Simulation summary

Hf₃Si₃N₈ [C2] by DFT (PBEsol) => cell parameter a 9.241 Å, b lattice parameter 7.334 Å, c lattice constant 6.577 Å, mass density 7.537 g/cc, average nearest-neighbor distance 1.798 Å, β (conventional cell) 133.7 °
La₃Co₅GeO₁₄ [P1] by PBE+U => cell parameter a 5.197 Å, b lattice parameter 8.184 Å, c lattice constant 8.266 Å
EuReBC [Pmmn] by PBE+U => cell parameter a 3.464 Å, b lattice parameter 11.08 Å, c lattice constant 6.004 Å
SnPtSe₄ [P3̄m1] by rVV10 => cell parameter a 3.883 Å, c lattice constant 11.13 Å, mass density 7.195 g/cc, average nearest-neighbor distance 2.679 Å, distance from platinum to the closest atom in its first coordination shell 2.585 Å, longest Pt–X distance (X = first-shell neighbor) 2.585 Å
Li₄Au₃Cu₃Ge₂ [Cm], +1.2% biaxial strain parallel to (010) by DFT (PBE) => cell parameter a 8.729 Å, b lattice parameter 5.406 Å, c lattice constant 9.261 Å, mass density 7.755 g/cc, average nearest-neighbor distance 2.649 Å, distance from germanium to the closest atom in its first coordination shell 2.475 Å
Bi6Te5Se [P3m1], -1% uniaxial strain along [1-100] by PBE+D3(BJ) => cell parameter a 4.360 Å, c lattice constant 23.74 Å, mass density 8.325 g/cc, average nearest-neighbor distance 3.076 Å, distance from bismuth to the closest atom in its first coordination shell 3.045 Å, longest Bi–X distance (X = first-shell neighbor) 3.245 Å
ordered Na₀.₅Li₀.₅S [P6₃/mmc], +2.25% biaxial strain parallel to (0001) by DFT (PBE) => cell parameter a 4.275 Å, c lattice constant 10.41 Å, mass density 1.896 g/cc, average nearest-neighbor distance 2.473 Å, distance from lithium to the closest atom in its first coordination shell 2.692 Å, longest Li–X distance (X = first-shell neighbor) 2.692 Å
Ta₅Ti₂Ru₇ [P4/mmm], +1.5% biaxial strain parallel to (001) by DFT (PBEsol) => cell parameter a 3.090 Å, c lattice constant 22.35 Å, mass density 13.29 g/cc, average nearest-neighbor distance 2.683 Å, distance from tantalum to the closest atom in its first coordination shell 2.669 Å, longest Ta–X distance (X = first-shell neighbor) 3.310 Å
ordered Ge₀.₅Si₀.₅O₂ [P2₁] by DFT (PBEsol) => cell parameter a 4.999 Å, b lattice parameter 5.038 Å, c lattice constant 7.037 Å, mass density 3.087 g/cc, β (conventional cell) 90.21 °, distance from silicon to the closest atom in its first coordination shell 1.619 Å
Nb₃TiO₈ [P2/m], +1.5% strain applied along the [001] axis by DFT (PBEsol) => cell parameter a 4.774 Å, b lattice parameter 2.912 Å, c lattice constant 9.779 Å, mass density 5.553 g/cc, average nearest-neighbor distance 1.993 Å, distance from niobium to the closest atom in its first coordination shell 2.009 Å
ordered ZnS₀.₈₇₅Se₀.₁₂₅ [P3m1] by DFT-LDA => cell parameter a 3.765 Å, c lattice constant 24.64 Å, mass density 4.537 g/cc, average nearest-neighbor distance 2.298 Å, distance from selenium to the closest atom in its first coordination shell 2.363 Å, longest Se–X distance (X = first-shell neighbor) 2.405 Å
ordered NiGe₀.₅Si₀.₅ [Pmc2₁] by DFT (PBEsol) => cell parameter a 3.425 Å, b lattice parameter 5.626 Å, c lattice constant 5.178 Å, mass density 7.261 g/cc, average nearest-neighbor distance 2.292 Å
TiSiC₂ [P6₃mc] by DFT (PBEsol) => cell parameter a 3.222 Å, c lattice constant 10.29 Å, mass density 3.591 g/cc, average nearest-neighbor distance 1.913 Å, distance from titanium to the closest atom in its first coordination shell 1.967 Å, longest Ti–X distance (X = first-shell neighbor) 2.104 Å
Li₂N₂S₃O₃ [C2] by DFT-LDA => cell parameter a 9.207 Å, b lattice parameter 5.114 Å, c lattice constant 6.200 Å, mass density 2.459 g/cc, average nearest-neighbor distance 1.530 Å, β (conventional cell) 120.6 °
delta-TiN by DFT (r2SCAN) => cell parameter a 4.240 Å, mass density 5.393 g/cc, average nearest-neighbor distance 2.120 Å [measured: a = 4.25 Å (B1), density = 5.43 g/cm³ (theoretical density)]
KSn₄P₃O₁₂ [R3c], +1.2% biaxial strain parallel to (0001) by DFT (PBE) => cell parameter a 10.22 Å, c lattice constant 25.09 Å, mass density 3.510 g/cc, average nearest-neighbor distance 1.738 Å, distance from oxygen to the closest atom in its first coordination shell 1.553 Å, longest O–X distance (X = first-shell neighbor) 1.560 Å [measured: unstrained KSn4P3O12 (R3c): density = 3.999 g/cm³ (X-ray density, X-ray diffraction); unstrained KSn4P3O12 (R3c): a = 9.734, c = 24.475 Å (293 K, diffraction)]